Calculated properties

trigonal Ga<sub>3</sub>AlPAs<sub>3</sub> [P3m1, #156], +2% (0001) biaxial strain by mBEEF -> E<sub>strained</sub> − E<sub>unstrained</sub> 11.71 meV per atom, mean in-plane stress σ<sub>∥</sub> (positive = tensile) 4.039 GPa
triclinic MgAs<sub>4</sub>O<sub>8</sub> [P-1, #2] by r2SCAN (remark: without LO-TO splitting) -> maximum zone-center phonon frequency (no LO-TO splitting) 740 cm^-1
tetragonal YIn<sub>2</sub>Ga<sub>2</sub> intermetallic [I4/mmm, #139] by r2SCAN -> average volume per atom 23.8 Å³/atom
monoclinic Rb<sub>2</sub>SnCl<sub>2</sub>Br<sub>4</sub> [C2/m, #12] by PBEsol -> static relative permittivity 8.1
tetragonal MgCdZn<sub>2</sub>Se<sub>4</sub> (magnesium cadmium zinc selenide) [I-42m, #121] by BLYP -> CBM effective mass 0.11 m0
hexagonal aluminum diboride (AlB<sub>2</sub>) [P6/mmm, #191] by r2SCAN (remark: without LO-TO splitting) -> maximum zone-center phonon frequency (no LO-TO splitting) 1003 cm^-1 [measured: highest zone-centre phonon = 980 cm⁻¹ (hexagonal AlB2-type, Raman scattering)]
SrPbSSe [P4/mmm] by r2SCAN -> average volume per atom 28.7 Å³/atom
tetragonal In<sub>2</sub>Al<sub>2</sub>SbAs<sub>3</sub> [P-4m2, #115], uniaxial [001] strain of -0.75% by HSE06 -> average volume per atom 26.9 Å³/atom
rhombohedral TiCuAl<sub>2</sub> intermetallic [R3m, #160] by r2SCAN -> volumetric mass density 4.626 g cm⁻³, avg. NN distance r<sub>NN</sub> 2.647 Å, lattice parameter along the a axis 2.806 Å, c 26.11 Å, ⟨d⟩ from the Ti site to its 12 NNs 2.817 Å
orthorhombic Ti<sub>3</sub>MoC<sub>3</sub>N [Amm2, #38] by PBEsol -> average volume per atom 9.8 Å³/atom
orthorhombic Ta<sub>3</sub>WSi<sub>2</sub> (tantalum tungsten silicide) [Fmm2, #42] by PBEsol -> average volume per atom 15.4 Å³/atom
tetragonal BaAl<sub>2</sub>GaSi (barium aluminum gallium silicide) [I4mm, #107] by HSE06 -> ΔH<sub>f</sub> -0.34 eV/atom
BaPb2O3 [Imma] by LAK -> CBM effective mass 0.63 m0
GaO [Immm], +3% biaxial strain in the (001) plane by HSE06 -> calculated E<sub>g</sub> 2.67 eV
monoclinic LiVF<sub>6</sub> (lithium vanadium fluoride) [C2/m, #12] by PBEsol (remark: without LO-TO splitting) -> maximum zone-center phonon frequency (no LO-TO splitting) 674 cm^-1
tetragonal MgZn<sub>3</sub>O<sub>4</sub> (magnesium zinc oxide) [P-4m2, #115] by PBEsol -> average volume per atom 11.8 Å³/atom